Task: estimate the r2SCAN meta-GGA result for a 2D sheet of MoSeTe.
Answer: computed Eg 1.27 eV

Experimentally, Ba2SmCu3O7 (Pmmm) has a = 3.85, b = 3.906, c = 11.734 Å (diffraction, on the paper's own axes).
Task: estimate the GGA-PBEsol result for orthorhombic Sm123 (ε_biax = +1.2% in the (001) plane).
Answer: lattice parameter along the a axis 3.849 Å, lattice constant b 3.922 Å, lattice constant c 11.41 Å, mass density 7.013 g cm⁻³, avg. NN distance rNN 2.089 Å and shortest Ba–neighbor distance in the first coordination shell 2.755 Å

Q: What does DFT-LDA give for TaNbO5 in Pm (-2% uniaxial strain along [001])?
A: The volume per atom is 13.2 Å³ per atom.

Task: estimate the GGA-PBEsol result for Ge₄SSe₃ in P4/mmm, no. 123 (remark: without LO-TO splitting).
Answer: highest Γ-point phonon frequency 193 cm-1

Task: estimate the GGA-PBE result for scandium vanadium germanide (ScVGe₄) in F222, no. 22 (ε_biax = -1% in the (010) plane).
Answer: lattice parameter along the a axis 5.046 Å, lattice constant b 8.759 Å, lattice constant c 8.840 Å, mass density 6.569 g cm⁻³, avg. NN distance rNN 2.646 Å and shortest V–neighbor distance in the first coordination shell 2.649 Å

Q: What does GGA-PBE give for zirconium platinum silicide (ZrPtSi) in Pnma, no. 62 (remark: without LO-TO splitting)?
A: The highest Γ-point phonon frequency is 368 cm-1.

In the lab, NiSi (orthorhombic, Pnma) shows a density of 5.92 g/cm³ (theoretical density).
Task: estimate the GGA-PBE result for B20 nickel monosilicide in P2₁3, no. 198.
Answer: lattice parameter along the a axis 4.518 Å, mass density 6.249 g cm⁻³, avg. NN distance rNN 2.365 Å, shortest Si–neighbor distance in the first coordination shell 2.365 Å and first-shell Si bond distance (max.) 2.450 Å

Experiment gives Si (diamond, Fd-3m) at ambient pressure a highest zone-centre phonon of 520.2 cm⁻¹ (single crystal, 298 K, Raman scattering).
Q: What does EDIP (force field) give for R8 elemental silicon in R-3, no. 148 (pressurized to 2.5 GPa) (remark: doubtful: it relaxed to a cell whose proportions differ from the given one's by over 8%; without LO-TO splitting)?
A: The highest Γ-point phonon frequency is 632 cm-1.